Simulation summary

* LiFeC2O6 (R32): SCAN magnetic moment 0.50 μB per atom
* GdRu4Ga8 (I4/mmm), +1.5% biaxial strain in the (001) plane: DFT (PBEsol) strain normal to the (001) plane -1.645 %
* Y$_{2}$InAlN$_{4}$ (P2/m, No. 10): DFT-LDA volume 12.1 Å³ per atom
* KBSi2O6 (P212121), +1.5% uniaxial strain along [001]: r2SCAN meta-GGA energy relative to the unstrained cell 1.263 meV/atom, uniaxial stress, positive in tension 2.217 GPa
* Ge$_{2}$SSe (Pmc2$_{1}$, No. 26), biaxially strained by +3% in the (001) plane: rev-vdW-DF2 volume 23.2 Å³ per atom
* WZrS2Se2 (P3m1): rev-vdW-DF2 volume 21.3 Å³ per atom
* Fe$_{6}$CoPt (P4/mmm, No. 123), -3.6% axial strain in the [110] direction: DFT (PBEsol) calculated band gap 0.00 eV
* Te (P3$_{1}$21, No. 152): rSCAN volume 36.2 Å³ per atom; vs measured: volume 33.99 Å³/atom (diffraction)
* Sb2SSeTe (R3m): PBE+D3(BJ) bulk modulus 41 GPa
* zinc-blende InSb (F$\bar{4}$3m, No. 216), +1.6% axial strain in the [111] direction: DFT-LDA volume 34.3 Å³ per atom; vs measured: unstrained InSb (F-43m): volume 33.98 Å³/atom (diffraction)
* CaTi$_{2}$S$_{4}$ (P2/m, No. 10): GFN1-xTB (tight binding) (remark: doubtful: it relaxed to a cell whose proportions differ from the given one's by over 8%) volume 15.9 Å³ per atom
* Bi$_{3}$FeAl$_{2}$O$_{9}$ (P4/mmm, No. 123): SCAN magnetic moment 0.31 μB per atom
* RuNi (P4/mmm, No. 123), -1.5% axial strain in the [100] direction: WC density of states within about 0.2 eV of the Fermi level 1.349 states/eV per atom, mean Fermi velocity 3.713 10⁵ m/s
* SbAl5P3As3 (Cm): GFN1-xTB (tight binding) shear modulus (Hill average) 28.88 GPa, Young's modulus (Hill average) 76.73 GPa, Poisson's ratio (Hill average) 0.328, longitudinal speed of sound in a polycrystal 5.381 km/s, transverse speed of sound in a polycrystal 2.720 km/s, elastic Debye temperature 332.5 K
* BaIr$_{2}$B$_{2}$ (I4/mmm, No. 139), constrained to the BaIr$_{2}$P$_{2}$ lattice: DFT (PBE) density of states within about 0.2 eV of the Fermi level 0.323 states/eV per atom
* Ga$_{4}$P$_{2}$AsSb (Cm, No. 8): DFT (PBE) shear modulus (Hill average) 40.93 GPa, Young's modulus (Hill average) 100.6 GPa, Poisson's ratio (Hill average) 0.229, Vickers hardness (empirical estimate) 6.180 GPa, longitudinal speed of sound in a polycrystal 4.968 km/s, transverse speed of sound in a polycrystal 2.945 km/s
* CrBr$_{3}$, freestanding sheet: DFT (PBE) lattice constant a 6.436 Å, mean distance to the nearest neighbour 2.519 Å, height between the outermost atoms 2.876 Å
* B$_{4}$PN$_{3}$ (P$\bar{4}$3m, No. 215): AM05 electron effective mass 0.34 electron masses
* TaW2N3 (R32): DFT (PBEsol) formation energy -0.64 eV per atom
* LiZnSb (P4/nmm, No. 129): PET-OMAD-S (machine-learned potential) formation energy -0.32 eV per atom
* MgZnSi$_{2}$Sb$_{4}$ (I$\bar{4}$, No. 82): MACE-MPA-0 (machine-learned potential) lowest optical phonon at the zone centre (negative if imaginary) 45.60 cm⁻¹
* Zn$_{2}$SeTe (P3m1, No. 156), -3.6% axial strain in the [0001] direction: r2SCAN meta-GGA calculated band gap 1.15 eV; vs measured: unstrained ZnSe0.5Te0.5 (alloy, F-43m): band gap 2.12 eV
* Pb6SnSe7 (I4/mmm): MACE-MPA-0 (machine-learned potential) elastic constant C44 13.40 GPa, Poisson's ratio (Hill average) 0.290, longitudinal speed of sound in a polycrystal 3.090 km/s, transverse speed of sound in a polycrystal 1.682 km/s, elastic Debye temperature 180.0 K
* Sc$_{4}$AlN$_{5}$ (I4/mmm, No. 139): r2SCAN meta-GGA volume 10.9 Å³ per atom
* Ta4VCN4 (Cm), -3% uniaxial strain along [001]: r2SCAN meta-GGA density of states within about 0.2 eV of the Fermi level 0.385 states/eV per atom, energy relative to the unstrained cell 15.90 meV/atom, uniaxial stress, positive in tension -15.82 GPa
* HfSi3O8 (P3): DFT (PBEsol) calculated band gap 5.09 eV
* Pd$_{5}$AlI$_{2}$, freestanding sheet, -1.5% in-plane uniaxial strain perpendicular to the shortest lattice vector: MACE-MPA-0 (machine-learned potential) lowest optical phonon at the zone centre (negative if imaginary) 53.72 cm⁻¹
* CeRhCd$_{2}$In$_{3}$ (P$\bar{4}$m2, No. 115), biaxially strained by +3% in the (100) plane: DFT (PBEsol) density of states within about 0.2 eV of the Fermi level 1.355 states/eV per atom, spin polarisation near the Fermi level 57.58 %, largest spin moment on one atom 0.553 μB, energy relative to the unstrained cell 16.72 meV/atom, mean in-plane stress, positive in tension 3.893 GPa
* MgCdSSe (P3m1), +1.2% biaxial strain in the (10-10) plane: DFT (PBE) (remark: doubtful) mean electronic relative permittivity 5.461, long-wavelength refractive index (mean over directions) 2.337
* hcp Pd (P63/mmc), at 6 GPa: DFT (PBEsol) density of states within about 0.2 eV of the Fermi level 2.206 states/eV per atom, mean Fermi velocity 2.399 10⁵ m/s
* Y$_{2}$Ni$_{3}$AsCl (R3m, No. 160): DFT-LDA (remark: doubtful: it includes the strain energy of another functional's geometry) formation energy -0.64 eV per atom
* CdZnS$_{2}$ (P$\bar{4}$m2, No. 115): DFT (PBEsol) (remark: without LO-TO splitting) highest zone-center phonon 306 cm⁻¹